| crystal | space group | observed | theory | remark | highest zone-center phonon [cm⁻¹] |
|---|---|---|---|---|---|
| Sr₂YCu₂AlO₇ | Ima2, No. 46 | - | DFT-r2SCAN | without LO-TO splitting | 812 |
| Be₂(BO₃)(OH)·H₂O | P1, No. 1 | - | r2SCAN+rVV10 | without LO-TO splitting | 3615 |
| CsHoCdTe₃ | Cmcm, No. 63 | - | r2SCAN+rVV10 | without LO-TO splitting | 170 |
| CaSbAsO6 | P-31c | - | DFT-r2SCAN | without LO-TO splitting | 731 |
| BiSbTe₃ | P2₁/m, No. 11 | BiSbTe3 (alloy, R-3m): highest zone-centre phonon 155.5 cm⁻¹ (Raman) | r2SCAN+rVV10 | without LO-TO splitting | 166 |
| YRh₃B₂ | P6/mmm, No. 191 | - | DFT-r2SCAN | without LO-TO splitting | 588 |
| Mn₃Sb₄(N₂H₄)₂(OH)₂S₈ | P1̄, No. 2 | - | r2SCAN+rVV10 | without LO-TO splitting | 3506 |
| CsHo2Ag3Te5 | Cmcm | - | r2SCAN+rVV10 | without LO-TO splitting | 148 |
| KNiAl₂(PO₄)₃·2H₂O | C2/c, No. 15 | - | r2SCAN+U | without LO-TO splitting | 3557 |
| YSiO₂N | Cmcm, No. 63 | - | DFT-r2SCAN | has imaginary modes; without LO-TO splitting | 1057 |
| BaLa2ZnO5 | I4/mcm | - | DFT-r2SCAN | without LO-TO splitting | 622 |
| ZrSn₃F₁₀ | Cmcm, No. 63 | - | DFT-r2SCAN | has imaginary modes; without LO-TO splitting | 580 |